revTPSS gives SiGe (space group Amm2, #38) a volume of 21 Å³ per atom.
r2SCAN+rVV10 gives CuGeP2 (space group I-42d, #122) (-1% isotropic strain within the (001) plane) a density of states within about 0.2 eV of the Fermi level of 0.483 states/eV per atom.
LDA predicts that Ba2SiGeO6 (space group Fm-3m, #225) (remark: doubtful: it includes the strain energy of another functional's geometry) has an energy of formation of -2.8 eV per atom.
PET-OMAD-S (machine-learned potential) predicts that LiTlO2 (space group P3m1) has an elastic constant C44 of 16.43 GPa, a Poisson's ratio (Hill average) of 0.355, a longitudinal speed of sound in a polycrystal of 4.020 km/s, a transverse speed of sound in a polycrystal of 1.907 km/s and an elastic Debye temperature of 272.6 K.
r2SCAN+D3(BJ) gives Ga2Te4S (space group C2/m, #12) a hole mass (harmonic mean over directions) of 0.281 m_e and a highest zone-centre vibration of the computed cell of 258.9 cm⁻¹.
OFR2 gives ZnIr2Hf (space group P4/mmm, #123) a density of states within about 0.2 eV of the Fermi level of 0.195 states/eV per atom and a mean Fermi velocity of 5.940 10⁵ m/s.
WC gives Nb2PbO6 (space group C2/m, #12) a calculated smallest direct gap of 2.889 eV.
r2SCAN gives In2AuCu5 (space group I4/mmm, #139) a volume of 15 Å³ per atom.
MACE-MPA-0+D3(BJ) (machine-learned potential) predicts that Sn2S3Te (space group P-3m1, #164) has an energy of formation of -0.4 eV per atom.
SCAN predicts that NaCl-type SbAl has a calculated band gap of 0.0 eV. Experiment gives SbAl (F-43m) a band gap of 1.6 eV (300 K).
r2SCAN gives Cd4PbTeSe4 (space group Cm, #8) a mean distance from Se to its 4 nearest neighbours of 2.739 Å.
r2SCAN+rVV10 predicts that Mo2STe3 (space group P-3m1, #164) (-1% isotropic strain within the (0001) plane) has a volume of 23 Å³ per atom.
MS0 predicts that Hf2CuNi (space group Amm2) has a calculated band gap of 0.0 eV.
HSE06 gives ZnCdMgS3 (space group P3m1, #156) (-2.4% isotropic strain within the (0001) plane) a calculated band gap of 2.7 eV.
PBEsol gives Al4NP2Sb (space group P-4m2) a bulk modulus of 89 GPa.
PBEsol predicts that PtK2Te2 (space group Cmc2_1, #36) has a mean electron mass of 0.48 electron masses.
PBEsol predicts that AlInN2 (space group R3m, #160) (+3% isotropic strain within the (10-10) plane) has an energy relative to the unstrained cell of 21.09 meV/atom and a mean in-plane stress, positive in tension of 8.724 GPa.
HSE12s+SOC predicts that BaPtZnIn (space group R3m) (-0.75% uniaxial strain along [0001]) has a density of states within about 0.2 eV of the Fermi level of 0.460 states/eV per atom and a mean Fermi velocity of 5.261 10⁵ m/s.
PBEsol gives K2PbSnSb2 (space group P3m1) a bulk modulus of 22 GPa.
AM05 gives CdMgSSe (space group P3m1, #156) a volume of 26 Å³ per atom.
LDA gives TaHf3O (space group Pm-3m, #221) a density of states within about 0.2 eV of the Fermi level of 0.571 states/eV per atom.
BEEF-vdW predicts that PbSi8C (space group R3m) has a density of states within about 0.2 eV of the Fermi level of 0.150 states/eV per atom.
optB88-vdW gives GaNiTa (space group F-43m, #216) (+1% isotropic strain within the (001) plane) a lowest optical phonon at the zone centre (negative if imaginary) of 185.2 cm⁻¹.
PET-MAD-S 1.6+D3(BJ) (machine-learned potential) gives Ga3PAs2 (space group I-4m2, #119) (+1.2% isotropic strain within the (001) plane) a mean lattice thermal conductivity at 300 K of 30.93 W/(m K), a lattice thermal conductivity across the c axis at 300 K of 34.32 W/(m K) and a mean lattice thermal conductivity at 300 K with a single isotope of each element of 31.55 W/(m K).
LDA predicts that AlInScHf (space group I4/mmm, #139) (remark: doubtful: it includes the strain energy of another functional's geometry) has an energy of formation of -0.4 eV per atom.
r2SCAN predicts that NbMo5 (space group Cmmm) (on the lattice of VMo5) has a mean distance to the nearest neighbour of 2.695 Å and a mean distance from the Nb site to its 8 nearest neighbours of 2.712 Å.
r2SCAN gives Pt4VMnTi2 (space group Cmmm, #65) a density of 13.62 g/cm³, a mean distance to the nearest neighbour of 2.747 Å, a lattice constant a of 5.621 Å, a lattice constant b of 7.618 Å, a lattice constant c of 5.592 Å and a mean distance from the Ti site to its 12 nearest neighbours of 2.767 Å.
PBEsol+D3 gives metacinnabar (HgS) (+1% axial strain in the [001] direction) a volume of 24 Å³ per atom. Experimentally, unstrained HgS (F-43m) has a volume of 25.05 Å³/atom (diffraction).
LDA predicts that Sn3ZrSe8 (space group P2/m, #10) has a density of states within about 0.4 eV of the Fermi level of 0.317 states/eV per atom.
HSE06 predicts that BeMg3Te4 (space group P-43m) has a calculated band gap of 3.2 eV.
PBEsol predicts that SnGaMg5 (space group P4/mmm, #123) has a bulk modulus of 45 GPa.
rVV10 predicts that VTaCSe2 (space group P3m1, #156) has a volume of 17 Å³ per atom.